When W (Im3̄m) (biaxially strained by -3% in the (001) plane) is calculated with GGA-PBEsol, the phonon-limited basal-plane resistivity at 300 K is 4.742 μΩ-cm, the phonon-limited resistivity along the c axis at 300 K is 5.174 μΩ-cm, the e-ph coupling constant is 0.331 and the mean free path of electrons at 300 K is 16.26 nm. In experiments on unstrained W (bcc, Im-3m), the resistivity is 5.3 μΩ cm (296 K) and the electron–phonon coupling constant is 0.25. In experiments on unstrained W (body-centered cubic, Im-3m), the resistivity is 5.5 μΩ cm.
We ran r²SCAN on HfRhCoAl (P4mm) (on the lattice of TiRhCoAl) and found that its phonon-limited basal-plane resistivity at 300 K is 25.11 μΩ-cm, its phonon-limited resistivity along the c axis at 300 K is 25.87 μΩ-cm and its mean free path of electrons at 300 K is 9.140 nm.
When NbP (P6̄m2) is calculated with r²SCAN (remark: doubtful), the phonon-limited basal-plane resistivity at 300 K is 33.34 μΩ-cm, the phonon-limited resistivity along the c axis at 300 K is 15.33 μΩ-cm, the e-ph coupling constant is 0.096 and the mean free path of electrons at 300 K is 19.70 nm. Experimentally, NbP (I41md) has a resistivity of 73 μΩ cm (300 K). Experimentally, NbP (non-centrosymmetric tetragonal, I41md) has a resistivity of 33 μΩ cm (single crystal, 300 K, electrical transport).
When AlB2-type HfB₂ (P6/mmm) (uniaxially strained by -2.4% along [0001]) is calculated with r²SCAN, the phonon-limited basal-plane resistivity at 300 K is 4.530 μΩ-cm, the phonon-limited resistivity along the c axis at 300 K is 5.714 μΩ-cm, the e-ph coupling constant is 0.134 and the mean free path of electrons at 300 K is 48.25 nm. Experiment gives unstrained HfB2 (P6/mmm) a resistivity of 10 μΩ cm. Experiment gives unstrained HfB2 (hexagonal, P6/mmm) a resistivity of 9 μΩ cm.
When Zr₂VCN₂ (P3m1) (lattice parameters set to Ti₂VCN₂ values) is calculated with GGA-PBEsol, the phonon-limited basal-plane resistivity at 300 K is 28.37 μΩ-cm, the phonon-limited resistivity along the c axis at 300 K is 19.13 μΩ-cm, the e-ph coupling constant is 0.714 and the mean free path of electrons at 300 K is 4.855 nm.
When AlB2-type ZrB2 (P6/mmm) (at 5 GPa) is calculated with r²SCAN, the phonon-limited basal-plane resistivity at 300 K is 4.492 μΩ-cm, the phonon-limited resistivity along the c axis at 300 K is 5.508 μΩ-cm, the e-ph coupling constant is 0.123 and the mean free path of electrons at 300 K is 50.52 nm. When ZrB2 (AlB2-type hexagonal, P6/mmm) at ambient pressure is measured, the resistivity is 10 μΩ cm (ceramic, 300 K, four-probe ac resistivity). When ZrB2 (P6/mmm) at ambient pressure is measured, the resistivity is 9.2 μΩ cm (298 K).
When L11 PtCu (R-3m) is calculated with GGA-PBEsol, the phonon-limited basal-plane resistivity at 300 K is 2.718 μΩ-cm, the phonon-limited resistivity along the c axis at 300 K is 4.782 μΩ-cm, the e-ph coupling constant is 0.144 and the mean free path of electrons at 300 K is 28.32 nm.
When rock-salt ZrN (Fm-3m) (+3.6% biaxial strain in the (001) plane) is calculated with r²SCAN, the phonon-limited basal-plane resistivity at 300 K is 26.50 μΩ-cm, the phonon-limited resistivity along the c axis at 300 K is 15.34 μΩ-cm, the e-ph coupling constant is 1.148 and the mean free path of electrons at 300 K is 3.400 nm. Experimentally, unstrained ZrN (Fm-3m) has a resistivity of 13.5 μΩ cm (298 K, conductivity) and an electron–phonon coupling constant of 0.67. Experimentally, unstrained ZrN (rock-salt, Fm-3m) has a resistivity of 13.6 μΩ cm (bulk, approximate).
We ran GGA-PBEsol on hcp Y (P63/mmc) (at 3 GPa) and found that its phonon-limited basal-plane resistivity at 300 K is 72.67 μΩ-cm, its phonon-limited resistivity along the c axis at 300 K is 34.66 μΩ-cm, its e-ph coupling constant is 0.833 and its mean free path of electrons at 300 K is 1.877 nm. In the lab, Y (P63/mmc) at ambient pressure shows a resistivity of 72.5 μΩ cm (in the basal plane, 295 K, handbook value). In the lab, Y (α, P63/mmc) at ambient pressure shows an electron–phonon coupling constant of 0.3. In the lab, Y (α, hcp, P63/mmc) at ambient pressure shows a resistivity of 35 μΩ cm (along c, 298 K).
When hcp Mg (P6₃/mmc) (P = 6 GPa) is calculated with GGA-PBEsol, the phonon-limited basal-plane resistivity at 300 K is 3.131 μΩ-cm, the phonon-limited resistivity along the c axis at 300 K is 2.787 μΩ-cm, the e-ph coupling constant is 0.181 and the mean free path of electrons at 300 K is 33.51 nm. Experimentally, Mg (P63/mmc) at ambient pressure has a resistivity of 4.55 μΩ cm (in the basal plane, 293 K, critical evaluation of published data) and an electron–phonon coupling constant of 0.35 (empirical, from tunnelling, Tc and specific heat). Experimentally, Mg (hcp, P63/mmc) at ambient pressure has a resistivity of 3.9 μΩ cm (along c, 293 K).
When Ti₂AlC MAX phase (P6₃/mmc) is calculated with GGA-PBEsol, the phonon-limited basal-plane resistivity at 300 K is 8.476 μΩ-cm, the phonon-limited resistivity along the c axis at 300 K is 33.43 μΩ-cm, the e-ph coupling constant is 0.153 and the mean free path of electrons at 300 K is 15.83 nm. In experiments on Ti2AlC (P63/mmc), the resistivity is 36 μΩ cm (295 K) and the resistivity is 22.6 μΩ cm (298 K, electrical conductivity).
When Ti₂GaC MAX phase is calculated with GGA-PBEsol (remark: doubtful), the phonon-limited basal-plane resistivity at 300 K is 9.982 μΩ-cm, the phonon-limited resistivity along the c axis at 300 K is 43.89 μΩ-cm, the e-ph coupling constant is 0.173 and the mean free path of electrons at 300 K is 12.76 nm.
We ran r²SCAN on Be (P6₃/mmc) (P = 5 GPa) (remark: doubtful) and found that its phonon-limited basal-plane resistivity at 300 K is 2.530 μΩ-cm. Experimentally, Be (P63/mmc) at ambient pressure has a resistivity of 3.21 μΩ cm (in the basal plane, 293 K, critical evaluation of published data).
When SrAl₂Ge₂ (P3̄m1) (lattice parameters set to CaAl₂Ge₂ values) is calculated with GGA-PBEsol, the phonon-limited basal-plane resistivity at 300 K is 36.83 μΩ-cm, the phonon-limited resistivity along the c axis at 300 K is 69.52 μΩ-cm, the e-ph coupling constant is 0.195 and the mean free path of electrons at 300 K is 14.89 nm.
When CaRu₂P₂ (I4/mmm) is calculated with GGA-PBEsol, the phonon-limited basal-plane resistivity at 300 K is 17.67 μΩ-cm, the phonon-limited resistivity along the c axis at 300 K is 12.33 μΩ-cm, the e-ph coupling constant is 0.247 and the mean free path of electrons at 300 K is 11.74 nm.
When delta′-NbN (P63/mmc) (at 12 GPa) is calculated with r²SCAN, the phonon-limited basal-plane resistivity at 300 K is 16.53 μΩ-cm, the phonon-limited resistivity along the c axis at 300 K is 13.40 μΩ-cm, the e-ph coupling constant is 0.175 and the mean free path of electrons at 300 K is 17.31 nm. Experimentally, NbN (phase not stated) at ambient pressure has a resistivity of 78 μΩ cm and an electron–phonon coupling constant of 0.95 (femtosecond pump-probe reflectivity).